Calculated properties

## Be2MgP2 in P-3m1
PBEsol+D3 results
volume: 13.8 Å³/atom

## NbO6SnSr2 in P4/mmm
MACE-MPA-0 (machine-learned potential) results
volume: 13.9 Å³/atom

## B1 CrN
PBE results
remark: not the ground state
volume: 8.9 Å³/atom
measured: volume 8.92 Å³/atom (diffraction)

## pyrite-type AlHO2, started as P213
PBE results
volume: 7.0 Å³/atom
measured: AlHO2 (Pnma): volume 7.38 Å³/atom (diffraction)

## HfSi2N4 in Cc
PBE results
volume: 10.9 Å³/atom

## Li4TaBiNb2O12 in R3, -3% uniaxial strain along [0001]
PBEsol results
volume: 10.6 Å³/atom

## Cd3Mg3SeTe5 in P3m1, +1.2% biaxial strain in the (10-10) plane
r²SCAN results
volume: 33.7 Å³/atom

## BBrN2Sr2 in R-3m
revPBE+D3(BJ) results
volume: 21.4 Å³/atom

## ordered NiGe0.5Si0.5 in P2_1
PBEsol results
volume: 11.9 Å³/atom

## C3NV4 in Pm-3m
r²SCAN results
volume: 8.9 Å³/atom

## alpha-quartz O2Si, -1.5% biaxial strain in the (0001) plane
PBEsol+D3(BJ) results
volume: 12.0 Å³/atom
measured: unstrained O2Si (P3221): volume 12.56 Å³/atom (298 K, diffraction)

## Pt2Cu3Al5 in P4/mmm
r²SCAN results
volume: 13.6 Å³/atom

## VNbO4 in Cmmm, +2% biaxial strain in the (010) plane
PET-OMat-S (machine-learned potential) results
volume: 12.0 Å³/atom

## HfSi4W in Amm2
r²SCAN results
volume: 15.0 Å³/atom

## CdP4Pd in Pc
PET-MAD-S 1.6 (machine-learned potential) results
volume: 18.3 Å³/atom

## CoGaNa2O4 in P-3m1, at 20 GPa
MACE-MPA-0 (machine-learned potential) results
volume: 9.2 Å³/atom

## CoPtSi in F-43m
PBEsol results
volume: 13.5 Å³/atom

## ordered Rb0.4K0.6Cl in C2/m, +2% biaxial strain in the (001) plane
PBEsol results
volume: 27.9 Å³/atom

## InLiTe2 in R-3m
SevenNet-l3i5 (machine-learned potential) results
volume: 27.8 Å³/atom

## Cd3SSe5Zn3 in P3m1
Stillinger-Weber (force field) results
volume: 24.7 Å³/atom

## ordered Cd0.25Hg0.5Zn0.25Te in Pmm2
MACE-MPA-0+D3(BJ) (machine-learned potential) results
volume: 33.4 Å³/atom

## O3SbTl in R-3
PBEsol results
volume: 17.7 Å³/atom
measured: O3SbTl (P6322): volume 17.40 Å³/atom (diffraction)

## Fe3Li2O8Te in P6_3mc, +0.75% biaxial strain in the (0001) plane
PBE results
volume: 11.0 Å³/atom

## Mg3Zn2Se5 in C2/m
PBEsol results
volume: 19.5 Å³/atom

## ordered ZnSe0.5S0.5 in P3m1, +1% uniaxial strain along [11-20]
Stillinger-Weber (force field) results
volume: 21.4 Å³/atom

## Mn3NRh in Pm-3m
SevenNet-0 (machine-learned potential) results
volume: 11.8 Å³/atom

## TiPt2CoSi4 in Pm
PET-OMat-S (machine-learned potential) results
volume: 14.6 Å³/atom

## ordered MoS1.5Te0.5 in Imm2, +0.8% uniaxial strain along [100]
PBE+D3(BJ) results
volume: 19.3 Å³/atom

## ordered In0.5Al0.5Sb0.5As1.5 in Imm2
PBE results
volume: 29.5 Å³/atom

## Ga8PAs6Sb in Pmm2
PET-OMAD-S (machine-learned potential) results
volume: 23.0 Å³/atom

## Nb7V in P2/m, +1.6% uniaxial strain along [010]
GFN1-xTB (tight binding) results
volume: 17.7 Å³/atom

## ε-FeSi-type NiSi
optB86b-vdW results
volume: 11.4 Å³/atom
measured: NiSi (Pnma): volume 12.09 Å³/atom (diffraction)